Computed values

## Ag₂CuPO₄ (P1)
HSE06 results
calculated least direct gap: 2.22 eV

## beta-Ge3N4 (P63/m)
HSE06 results
energy of formation: -0.09 eV/atom
lab value: Ge3N4 (phase not stated): formation enthalpy = -65.3 kJ/mol, or -0.0967 eV/atom (298 K)

## NbPdGe (Pnma), (001) facet
r2SCAN+rVV10 results
work function: 4.37 eV

## TaNb6Ga (Pm-3)
r2SCAN results
net moment: 0.00 μB/atom

## BaSr₃Ti₄O₁₂ (I4mm)
r2SCAN results
energy of formation: -3.44 eV/atom

## CuHg₂AlSe₄ (I4̄2m), (102) facet, against: water
r2SCAN+rVV10 results
semilocal ionisation energy: 5.35 eV
semilocal electron affinity: 5.15 eV

## KSrVO4 (P212121), no spin
r2SCAN results
volume: 15.4 Å³/atom
lab value: KSrVO4 (P212121): volume = 15.72 Å³/atom (diffraction)

## Tm₃Ga₅O₁₂ (Ia3̄d)
HSE06+D3 results
energy of formation: -2.79 eV/atom

## Ba₃Lu₄O₉ (R32)
r2SCAN results
bulk modulus: 118 GPa

## Rb₂CaCl₄ (I4/mmm)
HSE06 results
calculated least direct gap: 6.31 eV

## Mg₄Te₃S (Pmm2), chlorine interstitial
r2SCAN+rVV10 results
volume that one added Cl atom takes up: 18.3 Å³
change of the cell's net moment with one Cl atom added: 0.00 μB

## wurtzite GaN (P63mc)
r2SCAN+rVV10 results
volume: 11.3 Å³/atom
lab value: volume = 11.52 Å³/atom (diffraction)

## Sr₈CaAu₆ (R3̄), NM calculation
r2SCAN results
density: 6.49 g/cm³
cohesive energy: 3.17 eV/atom
states at Fermi level: 0.526 per eV per atom

## Zn2SiO4 (Pbca)
r2SCANh results
energy of formation: -2.25 eV/atom
lab value: Zn2SiO4 (phenakite type, R-3): formation enthalpy = -1636.8 kJ/mol

## Nb₂Te₃ (C2/m)
r2SCAN results
volume: 27.1 Å³/atom

## LaGaSe₂ (R3̄m)
the study of doping limits (r2SCAN+rVV10, against HSE06's band edges) results
p-type doping limit above the valence-band top: 0.57 eV
n-type doping limit below the conduction-band bottom: 1.14 eV

## BiSb₃Se₆ (P2₁/m)
G0W0 with spin-orbit coupling results
calculated band gap: 1.20 eV

## Zr₂IrAl₃ (R3̄m)
r2SCAN results
bulk modulus: 155 GPa

## Ce4GeTe3 (I4/mmm)
r2SCAN+rVV10 results
net moment: 0.03 μB/atom

## Cu₂BeGeTe₄ (I4̄2m)
r2SCAN+rVV10 results
energy of formation: -0.17 eV/atom

## LaCCl (C2/m), (001) surface
r2SCAN results
surface energy: 0.02 J/m2

## westerveldite (iron monoarsenide), (101) facet
r2SCAN results
work function: 4.92 eV

## Cu2ZrSe3 (C2/m)
r2SCAN results
density: 5.93 g/cm³
energy above competing phases: -20 meV/atom
cohesive energy: 4.40 eV/atom

## CaZn₁₁ (I4₁/amd)
r2SCAN results
net moment: 0.00 μB/atom